Simulation summary

According to r2SCAN+D3(BJ), Hf2GeS4Se2 (Cm) (on the lattice of Hf2ZrS4Se2) has a min. optical phonon freq. at Γ (imag. as negative) of 54.00 cm-1. At the DFT-PBEsol level, Na2LaBiTeS3 (Pm) (+1% uniaxial strain along [001]) shows a theoretical Eg of 1.79 eV. According to DFT (LDA), MnFe2In (Fm-3m) has an average volume per atom of 12.2 Å³ per atom. At the HSE12 level, HfNi6Ge (P-6m2) shows an average volume per atom of 11.8 Å³ per atom. At the DFT-r2SCAN level, Ba3HfZrTiO9 (P3m1) (-1% biaxial strain in the (0001) plane) shows an average volume per atom of 13.8 Å³ per atom. According to DFT-HSE06, Ba2CuAl (R3m) has an average volume per atom of 41.1 Å³ per atom. At the DFT (LDA) level, SrAuSi (P-6m2) shows a min. optical phonon freq. at Γ (imag. as negative) of 101.6 cm-1. According to rVV10, Mo2TiTe6 (C2/m) (on the lattice of Zr2TiTe6) has a min. optical phonon freq. at Γ (imag. as negative) of -51.70 cm-1. According to BEEF-vdW, VNb (Fd-3m) (on the lattice of TaNb) has a density of electronic states g(E) within roughly 0.2 eV on either side of the Fermi level of 1.941 states/eV per atom, an average electron speed at the Fermi level of 3.202 10⁵ m/s and a spin polarisation in the vicinity of the Fermi level of -20.94 %. According to DFT (LDA), Ca2Ag3La (P4/mmm) has a density of electronic states g(E) within roughly 0.2 eV on either side of the Fermi level of 0.806 states/eV per atom. At the r2SCANh level, CaSb2SnO6 (R3) (+1.5% shear strain between [1-100] and [0001]) shows a theoretical lowest direct bandgap of 4.302 eV. At the DFT-r2SCAN level, K4H2O2BrCl (Pm) shows an average volume per atom of 22.0 Å³ per atom. According to DFT-HSE06, HfSi5C6 (R3) (+3% biaxial strain in the (0001) plane) has a theoretical Eg of 2.06 eV. According to DFT-r2SCAN, YNi3Au2 (P6/mmm) has a theoretical Eg of 0.00 eV. At the DFT-r2SCAN level, CsCd2 (Imma) shows a crystallographic density Dx of 5.330 g/cc, a cell parameter a of 5.511 Å and a b-axis length of 9.183 Å. At the DD-RSH-CAM level, AgHgPO4 (Pc) shows a theoretical Eg of 4.37 eV. According to DFT-PBEsol, KAlSi (P63/mmc) has a bulk modulus K of 35 GPa. At the EAM (force field) level, TaAlCu4 (F-43m) (remark: without LO-TO splitting) shows a top zone-centre optical mode of 370 cm-1. According to DFT-r2SCAN, Ni3In2Ge (P6/mmm) (-1.6% biaxial strain in the (11-20) plane) (remark: without LO-TO splitting) has a top zone-centre optical mode of 310 cm-1. At the PET-OMat-S (machine-learned potential) level, ordered In0.5Ga0.5 (P4/mmm) (remark: doubtful: it relaxed to a cell whose proportions differ from the given one's by over 8%) shows a formation enthalpy of 0.04 eV atom⁻¹. According to DFT (LDA), ordered W0.75Mo0.25S0.75Se1.25 (P3m1) (at 4.5 GPa) has an average volume per atom of 17.4 Å³ per atom. At the r2SCAN+D3(BJ) level, BaIr (R-3m) (at 4 GPa) (remark: doubtful) shows a net spin moment of 0.00 μ_B/atom. At the r2SCAN+rVV10 level, La2CoSi (R3m) shows an average volume per atom of 27.4 Å³ per atom. At the MACE-MPA-0 (machine-learned potential) level, disodium peroxide (P-6m2) shows an average volume per atom of 13.8 Å³ per atom. As measured, NaO (P-62m) has a volume of 12.40 Å³/atom (diffraction). At the r2SCAN+SOC level, V6WGe (Pm-3) shows a density of electronic states g(E) within roughly 0.2 eV on either side of the Fermi level of 0.775 states/eV per atom. According to optB88-vdW, Pt2SiGe3 (P3m1) has a formation enthalpy of -0.07 eV atom⁻¹. At the DFT-r2SCAN level, Pt3Rh (P-6m2) shows a ρ0λ within the basal plane of 4.453 10⁻¹⁶ Ω m² and a ρ × λ parallel to the c axis of 6.836 10⁻¹⁶ Ω m². According to PBEsol+D3(BJ), Na3SrCa2AsSb2 (Amm2) has an average volume per atom of 26.3 Å³ per atom. According to DFT-r2SCAN, In3SbTe2 (Immm) (at 2 GPa) (remark: without LO-TO splitting) has a top zone-centre optical mode of 137 cm-1. At the SG4 level, In6P3AsSb2 (P3m1) (-1% uniaxial strain along [1-100]) shows a theoretical Eg of 0.00 eV. At the DFT-PBEsol level, Rb2Li2ThO4 (C2/m) shows a theoretical Eg of 2.81 eV. At the DFT-PBEsol level, KLi5F6 (C2/m) shows an effective mass of electrons of 0.75 m₀.